Computed values

At the SevenNet-0+D3(BJ) (machine-learned potential) level, orthorhombic Br3F (Cmc2_1) (remark: without LO-TO splitting) shows a highest optical phonon frequency at Γ of 509 cm-1.

At the DFT-r2SCAN level, AlB2-type MnB2 (P6/mmm) (+1.12% shear strain between [0001] and [11-20]) shows a total magnetic moment per atom of 0.0 μ_B/atom. As measured, unstrained MnB2 (AlB2 type, P6/mmm) has a saturation moment per atom of 0.0833 μB (bulk magnetic measurements).

According to HSE06+D3(BJ), monoclinic Sb2SSeTe (P2_1/m) (remark: doubtful: the gap is so narrow that the bands may be inverted) has a CBM effective mass of 0.15 m₀.

According to DFT (LDA), monoclinic zinc metastannate (C2/m) (remark: doubtful: it includes the strain energy of another functional's geometry) has a formation energy from the elements of -1.9 eV per atom.

According to vdW-DF3-opt1, monoclinic BiLaRb2S4 (P2/m) has a CBM effective mass of 0.40 m₀.

According to DFT-HSE06, Heusler GaCo2Ta ((001) biaxial strain, ε = -1.2%) has a lowest zone-center optical phonon frequency (negative if imaginary) of 174.5 cm-1.

At the DFT-PBEsol level, rhombohedral ZnNa4As2 (R-3m) shows a V/N of 27 Å³ per atom.

At the DFT-r2SCAN level, tetragonal Cu3Pd (I4/mmm) shows an ab-plane ρ × λ of 9.220 10⁻¹⁶ Ω m² and a (ρλ)_c of 7.801 10⁻¹⁶ Ω m².

At the DFT-HSE06 level, tetragonal Pd4NiCoFe2P4 (I-42m) shows a V/N of 12 Å³ per atom.

According to r2SCAN+rVV10, trigonal NbNiTe (P3m1) has a lowest zone-center optical phonon frequency (negative if imaginary) of 146.8 cm-1.

According to DFT-r2SCAN, PbFCl-type lanthanum fluorosulfide has a computed VBM–CBM gap of 1.9 eV. Measurements on it find a band gap of 2.71 eV (powder, diffuse reflectance).

At the PET-OMAD-S (machine-learned potential) level, tetragonal AlCuMg2Se4 (I-42m) shows an isotropic shear modulus μ (Hill approximation) of 19.30 GPa, an E_Hill of 51.91 GPa, a C11 of 70.69 GPa, a C12 of 47.34 GPa, a C13 of 47.70 GPa and a C33 of 74.75 GPa.

According to TPSSh, tetragonal BiCa4Se2I (I4/mmm) has a computed Eg (direct) of 1.685 eV.

At the HISS level, rhombohedral ordered In0.8Al0.2As (R3m) (cell parameters taken from In4AlP5) shows a computed VBM–CBM gap of 1.8 eV.

According to LDA (VWN), trigonal NaGeP (P3m1) has a hole effective mass mh* harmonically averaged over directions of 0.429 m₀.

According to DD-PBE0, monoclinic Na2LiSbSeS3 (Cm) has a computed VBM–CBM gap of 3.3 eV.